Calculated properties

At the PBE level, Ba2SnRuO6 [P4/mmm] (remark: doubtful) shows a net magnetic moment of 0.19 μB per atom.
At the PBEsol level, Fe2Sb [P4/nmm] (on the lattice of Fe2As) shows a net magnetic moment of 1.05 μB per atom.
According to r2SCAN, a sheet of CrSe2 has a net magnetic moment of 0.78 μB per atom.
According to PBE, In2V2O3S3 [C2] (ferromagnetic (010) planes stacked antiferromagnetically) has a net magnetic moment of 0.00 μB per atom.
At the PBEsol level, Sr2RuNbO6 [C2/m] (-0.8% biaxial strain in the (001) plane) shows a net magnetic moment of 0.10 μB per atom.
According to PBE+U, EuFe4Si2 [P42/mnm] has a net magnetic moment of 0.30 μB per atom.
As measured, LaFeO3 (orthorhombic perovskite, Pnma) has a saturation moment per atom of 0.0088 μB (single crystal, in a saturating field, weak ferromagnetic moment of canted antiferromagnet). According to PBE, rhombohedral lanthanum orthoferrite (in the ferromagnetic phase) has a net magnetic moment of 0.66 μB per atom.
At the PBEsol level, VTaO4 [Cmc21] (at the lattice parameters of ScTaO4) shows a net magnetic moment of 0.33 μB per atom.
According to PBEsol, Sr3CoIrO6 [R-3c] has a net magnetic moment of 0.36 μB per atom.
According to r2SCAN, MnFe2Ni9 [P4/mmm] has a net magnetic moment of 1.34 μB per atom.
According to PBE, AgCd2FeTe4 [Cm] (+3% (001) biaxial strain) has a net magnetic moment of 0.51 μB per atom.
According to PBE, Fe6PbCSn3 [P63/mmc] has a net magnetic moment of 0.99 μB per atom.
Experiment gives unstrained MnCr2O4 (phase not stated) a saturation moment per atom of 0.171 μB (4.2 K, measured at 10 kOe). According to PBEsol+U, manganese chromite [F-43m] (+2% (001) biaxial strain, out-of-plane dimension fixed) has a net magnetic moment of 0.86 μB per atom.
At the HSE06 level, H12CuGeN2O6 [P-1] shows a net magnetic moment of 0.05 μB per atom.
According to PBE+U, Li3Ga3VO8 [C2/m] has a net magnetic moment of 0.07 μB per atom.
In experiments on unstrained Fe0.25Co0.25Ni0.25Pt0.25 (alloy, Fm-3m), the saturation moment per atom is 1.456 μB (50 K, isothermal magnetization curve). According to vdW-DF-C09, FeCoPtNi [Pmm2] (ε_[010] = +1.6%, uniaxial) has a net magnetic moment of 1.36 μB per atom.
According to PBE+U, Cu2V2O6Te [C2/m] has a net magnetic moment of 0.36 μB per atom.
At the PBE level, CoCuIn2 [P4/mmm] (remark: not the ground state) shows a net magnetic moment of 0.16 μB per atom.
At the PBEsol level, Fe2CoPd [P4/mmm] (strained +3% in shear between [100] and [001]) shows a net magnetic moment of 1.84 μB per atom.
At the r2SCAN level, CaMnO3 [Pm-3m] (at 7.5 GPa) shows a net magnetic moment of 0.00 μB per atom.
At the PBE+U level, NaTi6Mn2O13 [R-3] shows a net magnetic moment of 0.59 μB per atom.
At the SCAN level, LaVO3 [Pm-3m] (at 2 GPa) shows a net magnetic moment of 0.40 μB per atom.
At the PBEsol level, full-Heusler Co2FeIn shows a net magnetic moment of 1.27 μB per atom.
At the r2SCAN level, Y4TiMn3O14 [R-3m] shows a net magnetic moment of 0.41 μB per atom.